HSE06 hybrid DFT run on Ba2PrTaO6 (C2/m) (remark: 4f levels left out) finished: calculated E_g^dir = 5.12 eV
r2SCAN+rVV10 run on Cs2NaCeCl6 (Fm-3m) (remark: the magnetic order is undecided) finished: max. atomic moment = 0.99 μ_B, saturation magnetisation μ_0M_s = 0.04 T, energy by which FM order is favored over the best competing order = 0.0 meV per magnetic atom
DFT (PBE) run on MnTiSb₂ (P-3m1) finished: V/N = 21.2 Å³/atom
r2SCAN meta-GGA run on half-Heusler PdLuSb finished: compression modulus = 102 GPa
DFT (PBE) run on CsZnSb (P63/mmc) finished: total magnetic moment per atom = 0.00 μ_B/atom
r2SCAN+rVV10 run on U₂O₅ (Cmmm) finished: V/N = 17.9 Å³/atom; vs experiment: U2O5 (Pnma): volume 16.04 Å³/atom (diffraction)
r2SCAN+rVV10 run on Bi₂O₃ (P2₁/m) finished: V/N = 16.0 Å³/atom; vs experiment: Bi2O3 (P-421c): volume 16.91 Å³/atom (diffraction)
HSEsol run on Sr₃SbCl₃ (Pm-3m) finished: formation energy from the elements = -2.11 eV/atom
r2SCAN+rVV10 run on NiNaN (P4₂/mmc) finished: ρ_calc = 3.78 g/cc, energy above the lowest-energy combination of other phases = 142 meV atom⁻¹, cohesive energy (E_coh) = 3.63 eV/atom, DOS at E_F = 0.38 per eV per atom
r2SCAN meta-GGA run on Pt₃NaH₄ (Pm-3n) finished: V/N = 9.6 Å³/atom
r2SCAN+rVV10 with independent particles and HSE06's gap, at long wavelengths run on TeOF₂ (P4₁), gap: HSE06, wavelength: 589, thickness: 500 finished: independent-particle refractive index in the long-wavelength limit = 1.82, IPA birefringence Δn(0) in the static limit = 0.012
HSE06 hybrid DFT run on Cs2Se (Pnma) finished: calculated bandgap = 2.76 eV
DFT (PBE) run on Au₃La₃Sb₄ (I-43d) finished: total magnetic moment per atom = 0.00 μ_B/atom
r2SCAN meta-GGA run on Mn₅Na₅P₄N (C2/m) finished: max. atomic moment = 3.75 μ_B, saturation magnetisation μ_0M_s = 0.00 T, energy by which FM order is favored over the best competing order = -570 meV per magnetic atom
a learned potential (on structures that it relaxed and DFT didn't) run on Ir₂V (Pnma), ion: V, by: vacancy, directions: 1 finished: diffusion barrier of vanadium vacancies along the easiest route, computed with a machine-learning force field (MLFF) = 1.86 eV
r2SCAN meta-GGA run on AgYGe (P6₃mc) finished: compression modulus = 88 GPa
r2SCAN meta-GGA run on TiWC2 (P63/mmc) finished: ρ_calc = 10.08 g/cc, cohesive energy (E_coh) = 7.35 eV/atom, DOS at E_F = 0.09 per eV per atom
r2SCAN meta-GGA run on cubic perovskite PbRbF₃ (Pm-3m) finished: ρ_calc = 5.25 g/cc, energy above the lowest-energy combination of other phases = 61 meV atom⁻¹, cohesive energy (E_coh) = 3.88 eV/atom
r2SCAN+U run on PdCoRa₂O₄ (I4/mmm) finished: V/N = 16.6 Å³/atom
r2SCAN+U run on Ruddlesden-Popper Cr₂Sr₃O₇ finished: ρ_calc = 5.41 g/cc
r2SCAN meta-GGA run on Ga₂Rh₃Sr (P6/mmm) finished: total magnetic moment per atom = 0.00 μ_B/atom
r2SCAN meta-GGA run on BaZn (Pm-3m) finished: ρ_calc = 4.96 g/cc, energy above the lowest-energy combination of other phases = 27 meV atom⁻¹, cohesive energy (E_coh) = 1.91 eV/atom, DOS at E_F = 0.72 per eV per atom
r2SCAN+rVV10 run on Y₃CaRb₃Se₇ (R3m) finished: calculated E_g^dir = 1.65 eV
r2SCAN meta-GGA run on CdAs2Te2 (C2221) finished: gravimetric O₂ uptake in the first step = 9.3 %